DFT results

compound, symmetry, case, expt., functional, remark, result
HfVO4, Pmn21, "Bi substituting for V, 1 in 4", -, PBE+U, -, total magnetization of the cell 2 Bohr magnetons; highest spin moment of any atom 1.072 Bohr magnetons
InGaAsP, Pmc2₁, "(010)-oriented surface, 7.2 Å film", -, PW91, -, E_vac − E_VBM 4.93 eV
GeSiC, Imm2, "(010)-oriented surface, 3.4 Å film", -, PBEsol, doubtful, density of states within about 0.2 eV of the Fermi energy 0.178 states/eV per atom
TaVMoWO₁₁, R3m, -, -, PBE+D3(BJ), -, calculated density 5.092 g/cm3; ⟨dNN⟩ 1.788 angstrom; lattice parameter along the a axis 5.561 angstrom; c 25.12 angstrom; average distance d_avg from Mo to the 4 nearest atoms 1.770 angstrom; average distance d_avg from W to the 4 nearest atoms 1.793 angstrom
Sc7AlN8, Cmmm, "Hf substituting for Sc (site 3 of 3), 1 in 14", -, PET-OMat-S (machine-learned potential), -, energy of substitution -0.29 eV
NaGeNO, Pca2₁, -, -, PBE, -, hole effective mass (harmonic mean over directions) 2.902 m_e
Hf3Se2S3Te, -, sheet, -, PBE, -, electron affinity χ 4.92 eV
zinc-blende CdTe, F-43m, "(110) surface, 7.0 Å film", "ionisation energy = 5.78 eV ((110) face, photothreshold)", PBE, -, E_vac − E_VBM 5.29 eV
alpha-quartz SiO2, P3221, "(0001) surface, 9.1 Å film", "SiO2 (amorphous): electron affinity = 0.9 eV (300 K, approximate)", revPBE+D3(BJ), -, electron affinity χ 4.41 eV
Sb₂Se₃, Pnma, "2D form, 1 layer", "Sb2Se3 (orthorhombic, Pbnm setting, Pnma): ionisation energy = 5.13 eV ((100) face, XPS valence band edge and secondary electron cut-off)", LDA, -, E_vac − E_VBM 5.40 eV
Ta, Im-3m, -, -, optB88-vdW, -, density of states within about 0.4 eV of the Fermi energy 1.323 states/eV per atom
MgZn₃O₄, R3m, "(11-20)-oriented surface, 4.8 Å film", -, HSEsol, -, electron affinity χ 3.34 eV